First-principles data

## PtO₂ (platinum dioxide) [Pa3̄, cubic], (111) biaxial strain, ε = -2.4%
r²SCAN results
energy relative to the unstrained structure: 22.82 meV atom⁻¹
mean in-plane stress (negative in compression): -15.58 GPa

## Ga₂Al₄AsP₅ [P3m1, trigonal]
r²SCAN results
E_form: -0.65 eV/atom

## Ag₂PbSiSe₂Te₂ [C2, monoclinic]
LDA results
remark: doubtful: it includes the strain energy of another functional's geometry
E_form: -0.13 eV/atom

## Cu₂Sb₂O₂SSe [P4mm, tetragonal]
r2SCAN+D3(BJ) results
direction-averaged hole mass mh (harmonic mean): 0.384 m_0

## PSeCl [P2₁/m, monoclinic]
vdW-DF2 results
direction-averaged hole mass mh (harmonic mean): 1.331 m_0
median optical transition energy: 3.340 eV

## wurtzite CdSe [P63mc], -1.2% uniaxial strain along [1-100]
PBEsol results
atomic volume: 28.0 Å³ per atom
measured: unstrained CdSe (P63mc): volume = 28.05 Å³/atom (diffraction)

## RbKHgTe [F-43m]
PBEsol results
lattice parameter a: 8.315 Å
theoretical density: 5.232 g cm⁻³
average nearest-neighbour interatomic distance: 3.600 Å

## Nb₂WReS₈ [Pm, monoclinic]
r2SCAN+rVV10 results
E_form: -1.11 eV/atom

## ST12 germanium, (100) in-plane biaxial strain of +3%, no out-of-plane cell relaxation
HSE06 results
average nearest-neighbour interatomic distance: 2.501 Å
distance from germanium to the closest atom in its first coordination shell: 2.501 Å
longest Ge–X distance (X = first-shell neighbor): 2.559 Å

## Ti₄MnCu₃ [P4/mmm, tetragonal]
HSE06 results
total magnetic moment per atom: 0.40 Bohr magnetons per atom

## 8H-SiC [P63mc], -0.8% biaxial strain in the (11-20) plane
LDA results
atomic volume: 10.1 Å³ per atom
measured: unstrained SiC (8-layer polytype, P63mc): volume = 10.34 Å³/atom (diffraction)

## C₁₆H₁₂N₈Se₂ [P1̄, triclinic]
r2SCAN+D3(BJ)-ATM results
remark: doubtful
direction-averaged hole mass mh (harmonic mean): 4.279 m_0

## Cu2GeSn3O6 [Cm]
r²SCAN results
E_form: -1.15 eV/atom

## Co7SnAl4 [P-3m1]
r²SCAN results
remark: doubtful; without LO-TO splitting
highest-frequency Γ mode without LO–TO splitting: 366 1/cm

## InGa₃BAs₅ [R3m, rhombohedral], pressure: 4 GPa
r²SCAN results
calculated bandgap energy: 0.00 eV

## MnP-type zirconium monotelluride
LAK results
density of electronic states g(E) within roughly 0.2 eV on either side of the Fermi level: 0.384 states/eV per atom

## CdCrRh₄Ga₂ [P4/mmm, tetragonal]
LDA results
remark: doubtful: the average over energy may be far from the value at the Fermi level itself, and can even change the other way
density of electronic states g(E) within roughly 0.4 eV on either side of the Fermi level: 0.613 states/eV per atom

## Ag5FCl4 [I4/mmm]
GFN1-xTB (tight binding) results
atomic volume: 21.9 Å³ per atom

## FeCo₃Ni₃ [P6₃/m, hexagonal]
PBEsol results
calculated bandgap energy: 0.00 eV

## Sr₂IrPtSi₂ [P4̄m2, tetragonal]
r²SCAN results
atomic volume: 24.6 Å³ per atom

## Na₄NpO₅ [I4/m, tetragonal]
PBEsol+SOC results
maximum atom-resolved spin moment: 0.967 μB
maximum on-site orbital magnetic moment (absolute value): 0.620 μB

## MgPdO₃ [P6₃/mmc, hexagonal]
AM05 results
electron effective mass: 1.62 m_0

## Ge₅S₄Se [I4/m, tetragonal]
WC results
calculated bandgap energy: 0.00 eV

## ZrRhGa [Pnma, orthorhombic]
HSE06 results
remark: without LO-TO splitting
highest-frequency Γ mode without LO–TO splitting: 276 1/cm